Computed values

Formula & Symmetry & System & Functional & Remark & Result & measured \\
\hline
HfTi$_{2}$SiO$_{8}$ & P2 & neutral vacancy on the Ti sublattice (site 2 of 2), pure-element reservoirs, 24-atom supercell & MACE-MPA-0 (machine-learned potential) & - & formation energy 14.15 eV & - \\
VPd2Au2 & I4/mmm & (110) surface, 7.8 Å film & r²SCAN & - & WF 4.89 eV & - \\
ZrW$_{2}$MoN$_{2}$ & P4mm & B at the N position (next to 1 Mo and 5 W), 25% B doping & HSE06 & - & density of states within about 0.4 eV of the Fermi energy 0.417 states/eV per atom & - \\
perovskite rubidium copper trifluoride & I4/mcm & - & PET-MAD-S 1.6 (machine-learned potential) & - & polycrystalline shear modulus in the Voigt-Reuss-Hill approximation 17.53 GPa; Young's modulus E in the Hill approximation 46.20 GPa; c$_{11}$ 64.51 GPa; c$_{12}$ 6.63 GPa; c$_{13}$ 41.10 GPa; c$_{33}$ 138.5 GPa & - \\
CdAlSbS(11$\bar{2}$0) slab & R3m & 8.5 Å thick layer & PBEsol+D3(BJ) & - & electron affinity 3.91 eV & - \\
SnF$_{3}$ & Fm$\bar{3}$m & Al at the Sn position (site 2 of 2), 1-in-8 replacement & HSE06 & doubtful: it includes the strain energy of another functional's geometry & substitutional energy -2.28 eV & - \\
NiCr2TiO6 & R3 & neutral O vacancy (site 1 of 2), 40-atom cell & HSE06 & - & theoretical widest band gap in the vicinity of the Fermi level 1.481 eV; theoretical energy separation between the highest filled and lowest empty states 1.481 eV; total spin moment per cell 16 μ_B; max. atomic spin moment m$_{s}$ 2.758 μ_B & - \\
Zn$_{3}$SbI$_{3}$ & Pm & neutral Zn interstitial, 28-atom host supercell & RS-DDH & - & theoretical widest band gap in the vicinity of the Fermi level 2.325 eV; theoretical energy separation between the highest filled and lowest empty states 2.325 eV & - \\
K$_{2}$TlBr$_{3}$ & Immm & - & r²SCAN & doubtful & directional harmonic mean hole mass ⟨1/m$_{h}$*⟩⁻¹ 0.946 m_0 & - \\
CsTlZn$_{2}$Sb$_{2}$(11$\bar{2}$0) slab & P$\bar{3}$m1 & 4.5 Å thick layer & PBEsol & - & electron affinity 2.90 eV & - \\
SnIn$_{2}$GeP$_{4}$ & Fmm2 & neutral vacancy on the P sublattice (site 1 of 2), 32-atom host supercell & HISS & - & density of states within about 0.4 eV of the Fermi energy 0.102 states/eV per atom & - \\
Hf$_{2}$VC$_{3}$(1 1 0) slab & I4/mmm & 9.0 Å thick layer & PBEsol & - & WF 3.86 eV & - \\
Rh2Pt5 & C2/m & (001) surface, 12.2 Å film & r²SCAN & - & mean nearest-neighbor separation 2.680 angstrom; film thickness measured between the outermost atomic centers 10.97 angstrom; shortest interatomic distance 2.642 angstrom & - \\
BaCa$_{4}$Te$_{5}$(1 0 0) slab & C2/m & 13.1 Å thick layer & HSE06 & - & theoretical E$_{g}$ 2.02 eV & - \\
Ca$_{4}$Mg$_{3}$H$_{14}$ & P31m & neutral vacancy on the Ca sublattice (site 2 of 2), pure-element reservoirs, 63-atom supercell & r²SCAN & - & formation energy 7.29 eV & - \\
Na$_{4}$Ca$_{2}$Ge$_{2}$ICl$_{11}$ & P1 & dopants on nearby sites & LDA & doubtful: it includes the strain energy of another functional's geometry & pair interaction energy (negative = attractive) 0.054 eV & - \\
Cu$_{11}$Sb$_{3}$ & Pm & neutral vacancy on the Cu sublattice (site 2 of 11), 28-atom host supercell & vdW-DF2 & - & density of states within about 0.4 eV of the Fermi energy 0.268 states/eV per atom & - \\
Ti3MoN2 & C2/m & - & r2SCAN+SOC & - & heat of formation -1.16 eV atom⁻¹ & - \\
VPd$_{2}$Ag & Cmmm & - & BEEF-vdW & - & atomic volume 15.7 Å³/atom & - \\
Co3Pt3Ni2 & Immm & (100) surface, 3.6 Å film & EAM (force field) & - & specific surface energy 2.56 J/m^2 & - \\
L12 TaRh3 & Pm-3m & Sr substituting for Ta, 1 in 8 & r2SCAN+SOC & - & density of states within about 0.4 eV of the Fermi energy 0.642 states/eV per atom & - \\
YbPtGe & Pnma & (001) surface, 11.2 Å film & r²SCAN & - & specific surface energy 1.46 J/m^2 & - \\
SrRhAuGa2 & P4/nmm & - & HSE06 & doubtful: it includes the strain energy of another functional's geometry & heat of formation -0.73 eV atom⁻¹ & - \\
V$_{5}$S$_{8}$ (pentavanadium octasulfide) & C2/m & - & PBEsol & - & a-axis length 11.11 angstrom; lattice parameter b 6.515 angstrom; lattice constant c 7.739 angstrom & b = 6.65 Å (powder X-ray diffraction, on the paper's own axes) \\